When chalcopyrite zinc germanium phosphide (I$\bar{4}$2d) is calculated with SevenNet-0 (machine-learned potential), the mean atomic volume is 21 A^3/atom. In the lab, ZnGeP2 (I-42d) shows a volume of 20.05 Å³/atom (diffraction). When a neutral S vacancy (site 2 of 6) in Mg2CdZn3S6 (P3m1) (36-atom cell, from the pure elements) is calculated with PET-OMat-S (machine-learned potential), the defect formation enthalpy ΔH$_f$ is 3.8 eV. When B2 AuZn (Pm-3m) is calculated with GGA-PBEsol, the mean density of states in a window of roughly ±0.4 eV centred on E$_F$ is 0.238 states/eV per atom. We ran GGA-PBEsol on a cobalt-for-copper substitution in pyrite-type copper diselenide (sublattice concentration 1/8) and found that its mean density of states in a window of roughly ±0.4 eV centred on E$_F$ is 0.532 states/eV per atom.